Calculated properties

Calculations on lithium niobate-type magnesium metatitanate with DFT (PBE) yield a formation energy from the elements of -2.93 eV atom⁻¹. As measured, MgTiO3 (geikielite, rhombohedral, R-3) has a formation enthalpy of -1573 kJ/mol (298 K). Calculations on CsRbSe in P4/nmm with r2SCAN+rVV10 yield a shear modulus μ of 6 GPa and an elastic modulus of 15 GPa. Calculations on the manganese oxide Mn7O8 in Fm-3m, #225 (element: Mn) with PBEsol+U+V (U and V by linear response) yield a maximum local magnetic moment (PBEsol+U+V) of 4.26 μB. Calculations on the barium iridium germanide BaIrGe3 in I4mm, #107 with r2SCAN meta-GGA yield a formation energy from the elements of -0.56 eV atom⁻¹. With r2SCAN meta-GGA, we obtain for NdMn6GaGe5 in Amm2 a formation energy from the elements of -0.27 eV atom⁻¹. Calculations on Tl3TaSe4 (thallium tantalum selenide) in I-43m, #217 with HSE06 hybrid DFT yield a volume per atom of 32.2 A^3/atom. Calculations on SrCaSiO4 in Pnma with r2SCAN meta-GGA yield a magnetic moment per atom of 0.00 Bohr magnetons per atom. Calculations on the lanthanum zirconium sulfide La2ZrS5 in Pbam, #55 with r2SCAN+rVV10 yield a volume per atom of 22.6 A^3/atom. In experiments on La2ZrS5 (Pnma), the volume is 21.71 Å³/atom (100 K, diffraction).